Simulation summary

Task: estimate the r2SCAN+rVV10 result for CrO2F2 (space group P-421m).
Answer: net spin moment 0.00 μB/atom

Task: estimate the r2SCAN+rVV10 with independent particles and HSE06's gap, at long wavelengths result for orthorhombic GaAl2AsSe3 (space group Pmm2).
Answer: independent-particle birefringence Δn in the long-wavelength limit 0.026 and long-wavelength refractive index (IPA) 2.57

Q: What does r2SCAN, of the electrons alone, at long wavelengths give for Na5Li4Ta3S12 (space group Pmn21)?
A: The refraction index is 1.914 and the n_max − n_min is 0.058.

In experiments on SmOBr (P4/nmm), the density is 6.616 g/cm³.
Q: What does r2SCAN+rVV10 give for rhombohedral SmOBr (samarium oxide bromide) (space group R-3m)?
A: The mass density is 6.18 g/cm³ and the E_hull (compound itself excluded from the hull) is 52 meV/atom.

Q: What does r2SCAN give for orthorhombic OsSeS (space group Pmn2_1) (remark: without LO-TO splitting)?
A: The highest-frequency Γ mode without LO–TO splitting is 430 1/cm.

Task: estimate the PBEsol result for triclinic Li3Sc(BO3)2 (space group P-1).
Answer: mass density 2.72 g/cm³

Task: estimate the r2SCAN result for Li2ZnCl4 (space group Pmn21).
Answer: ion-clamped dielectric constant (r²SCAN) 2.62

Q: What does r2SCAN give for tetragonal Li2MgGeS4 (space group I-4)?
A: The mass density is 2.37 g/cm³, the E_hull (compound itself excluded from the hull) is 2 meV/atom and the cohesive energy Ec is 3.77 eV atom⁻¹.

Task: estimate the HSE06 result for rhombohedral Si2O3 (disilicon trioxide) (space group R-3c).
Answer: static dielectric constant ε0 4.7

Task: estimate the r2SCAN result for tetragonal SrNdON (space group P4/mmm).
Answer: formation energy from the elements -2.22 eV atom⁻¹

Q: What does harmonic phonons (r2SCAN+U, with PBEsol+U's Born charges) give for LiCo2AlO4 (space group Pc)?
A: The 1D u_rms(Li) at 0 K (r2SCAN+U) is 0.0787 Å and the r2SCAN+U mean force constant of Li is 78 N/m.

Measurements on BaS3 (P21212) find a volume of 24.16 Å³/atom (diffraction).
Task: estimate the r2SCAN result for tetragonal BaS3 (barium trisulfide) (space group P-42_1m).
Answer: cell volume per atom 25.2 A^3/atom

Task: estimate the HSE06 result for tetragonal Ba3H2TeI2 (space group I4mm).
Answer: calculated direct band gap 2.44 eV

Q: What does phonons alone in PBEsol, at 300 K give for tetragonal SrPdH (space group P4/mmm)?
A: The electron mean free path λ (300 K) is 17.6 nm.

As measured, PbI2 (P-3m1) has a refractive index of 2.7.
Q: What does r2SCAN, of the electrons alone give for orthorhombic PbI2 (plumbous iodide) (space group Pnma)?
A: The n_max − n_min is 0.236 and the refraction index is 2.619.

Q: What does r2SCAN+rVV10 give for orthorhombic Rb2MoSe4 (space group Pnma)?
A: The formation energy from the elements is -0.98 eV atom⁻¹.